{"compound": "YB6", "space_group": "Pm-3m", "system": "neutral Y vacancy, 28-atom cell", "method": "PBEsol", "average outward relaxation of the first-neighbor shell around the defect [Å]": -0.009, "largest host-atom relaxation distance [Å]": 0.012}
{"compound": "(11-20)-oriented trigonal PtSeTe surface", "space_group": "P3m1", "system": "t_film = 3.9 Å", "method": "LDA", "ionization potential (IP) [eV]": 5.02}
{"compound": "monoclinic CdMg4Te5", "space_group": "Cm", "method": "PBEsol", "cell parameter a [Å]": 7.901, "lattice parameter b [Å]": 4.571, "lattice constant c [Å]": 18.77, "mass per unit volume [g cm⁻³]": 4.193, "mean nearest-neighbor separation [Å]": 2.790, "average distance from Mg to its 4 nearest neighbors [Å]": 2.790}
{"compound": "GST-124", "system": "neutral Ge monovacancy in a sheet, pure-element reservoirs, 28-atom supercell", "method": "MACE-MPA-0 (machine-learned potential)", "formation energy E_f [eV]": 1.01}
{"compound": "monoclinic GaAl6P7", "space_group": "Cm", "system": "neutral P monovacancy (site 6 of 7), 42-atom host supercell", "method": "PBEsol", "net μ_spin per cell [μ_B]": 1, "largest on-site spin moment [μ_B]": 0.093}
{"compound": "(11-20)-oriented rhombohedral InGa2Al2As5 surface", "space_group": "R3m", "system": "t_film = 6.1 Å", "method": "PBEsol", "ionization potential (IP) [eV]": 5.15}
{"compound": "Ga2AlAsSb2", "space_group": "Imm2", "system": "(010) surface, 8.6 Å film", "method": "PET-MAD-S 1.6+D3(BJ) (machine-learned potential)", "surface formation energy [J m-2]": 0.74}
{"compound": "cubic elemental manganese", "space_group": "Fm-3m", "lab value": "Mn (I-43m): bulk modulus = 131 GPa (powder, X-ray diffraction in a diamond anvil cell to 42 GPa)", "method": "PBEsol", "remark": "doubtful", "B_0 [GPa]": 312}
{"compound": "trigonal In3NPAs", "space_group": "P3m1", "system": "O incorporated on the N sublattice, sublattice concentration 1/4", "method": "PBE", "substitution energy E_sub [eV]": -3.04}
{"compound": "trigonal HgCd2STe2", "space_group": "P3m1", "system": "Bi incorporated on the Te sublattice (next to 1 Cd and 3 Hg), sublattice concentration 1/8", "method": "HSEsol", "remark": "doubtful", "net μ_spin per cell [μ_B]": 0.015, "largest on-site spin moment [μ_B]": 0.005}
{"compound": "Al7InP6As2", "space_group": "C2", "method": "PET-MAD-S 1.6+D3(BJ) (machine-learned potential)", "mean atomic volume [Å³ per atom]": 21.4}
{"compound": "(100)-oriented orthorhombic V2RuCoSi2 surface", "space_group": "Pmn2_1", "system": "t_film = 3.7 Å", "method": "PBE", "DOS within ~0.2 eV of E_F [states/eV per atom]": 1.045}